## orthorhombic Ti8CN7 [Cmmm]
PET-OMat-S (machine-learned potential) results
E_f: -1.7 eV/atom

## orthorhombic Pb3TeO6 [Cmcm]
LAK results
remark: doubtful: it includes the strain energy of another functional's geometry
E_f: -1.3 eV/atom

## Zr2TiPdSi4 [Pm], -2.4% biaxial strain in the (001) plane
GGA-PBE results
D(E) averaged from about 0.2 eV below to about 0.2 eV above EF: 0.540 states/eV per atom
total energy per atom referenced to zero strain: 11.45 meV atom⁻¹
average in-plane stress (σxx + σyy)/2 (tensile > 0): -4.666 GPa

## trigonal Ga3PAs2 [P3m1], +1.5% biaxial strain in the (0001) plane
GGA-PBE results
a: 4.065 Å
unit-cell parameter c: 9.751 Å
density: 4.640 g/cm3
mean nearest-neighbour distance: 2.449 Å
shortest center-to-vertex distance in the Ga coordination polyhedron: 2.390 Å
longest Ga bond length in the first coordination shell: 2.490 Å

## rhombohedral ordered Ga0.5Al0.5N [R3m], +1% biaxial strain in the (11-20) plane
GGA-PBEsol results
atomic volume: 11 Å^3/atom

## CsO3Cl [R3m]
GGA-PBE results
remark: without LO-TO splitting
highest optical phonon frequency at Γ: 877 cm^-1

## orthorhombic W3GeSi5 [Fmm2]
WC results
atomic volume: 14 Å^3/atom

## cubic perovskite rubidium calcium trifluoride
PET-OMat-S (machine-learned potential) results
wavenumber of the lowest-lying optical phonon at the Brillouin zone centre (negative if imaginary): 65.92 cm^-1

## tetragonal potassium hexabromostannate(IV), +2% uniaxial strain along [100]
GGA-PBE results
calculated VBM–CBM gap: 1.5 eV

## tetragonal BiFeO2S [P4mm]
HSE06 results
calculated VBM–CBM gap: 2.7 eV

## monoclinic Hf4Cr3N7 [C2/m]
GGA-PBEsol results
mean distance d_avg of the 6 nearest atoms from the Hf site: 2.192 Å

## trigonal ZrV2SSe5 [P3m1]
HSEsol results
magnetization M: 0.2 Bohr magnetons per atom

## orthorhombic Pb2ScTaO6 (lead scandium tantalum oxide) [Amm2]
r²SCAN results
atomic volume: 14 Å^3/atom

## rhombohedral EuNb6Sn4Ge [R-3m]
PBE+U results
atomic volume: 21 Å^3/atom

## rhombohedral ordered Mg0.2Zn0.8O [R3m]
r²SCAN+D3(BJ) results
calculated VBM–CBM gap: 1.5 eV
experimental value: Mg0.2Zn0.8O (wurtzite, P63mc): band gap = 3.58 eV (film, 300 K, UV-Vis transmittance and reflectance)

## α-mercury(I) molybdate, +0.8% uniaxial strain along [001]
LDA results
conduction-band effective mass: 0.56 m_e